pyrite-type rhodium ditelluride
functional: r2SCAN
calculated band gap: 0.00 eV
observed: band gap = 0 eV (pyrite type, a metal, no gap)

Ca5Ge3 (I4/mcm, no. 140)
functional: r2SCAN
atomic volume: 27.4 Å^3/atom
observed: volume = 27.69 Å³/atom (diffraction)

HfTeSe (P2_1/m, no. 11)
functional: r2SCAN+rVV10
atomic volume: 28.6 Å^3/atom

HfRuGe (11-21) (P-62m, no. 189)
functional: r2SCAN
surface formation energy: 1.82 J m⁻²

FeZr7Mo8O32 (C2, no. 5)
functional: r2SCAN+U
atomic volume: 10.5 Å^3/atom

NaZr3Te6 (P-3m1)
functional: optB86b-vdW
E_form: -0.92 eV atom⁻¹

GeAs4Te7 (P-3m1)
functional: optB86b-vdW
net magnetization: 0.00 μB per atom

FeB2O4 (100) (C2/c, no. 15)
functional: r2SCAN
surface formation energy: 0.38 J m⁻²

Zr2TiO6 (P4_2/mnm, no. 136), iron dopant on a zirconium site
functional: r2SCAN, against HSE06's band edges
donor level below the CBM: 3.17 eV
defect acceptor level above the valence band edge: 1.16 eV
distance of the deepest charge transition level from the closer band edge: 1.30 eV

NaGa(SO4)2 (C2/m, no. 12)
functional: HSE06
calculated band gap: 6.66 eV

CdGaAsS (R3m, no. 160)
functional: r2SCAN+rVV10
atomic volume: 23.6 Å^3/atom

Sr3As4 (Fdd2, no. 43)
functional: HSE06
calculated band gap: 1.14 eV